Simulation summary

At the r²SCAN+U level, Mg2FeO2(BO3) (Pbam) shows a theoretical minimum direct band gap of 2.02 eV.

At the r²SCAN+U level, alpha-sodium ferrite (R-3m) shows a net magnetization of 0.00 Bohr magnetons per atom. In the lab, it shows a saturation moment per atom of 1.25 μB (in a saturating field, pulsed-field magnetization to 25 T).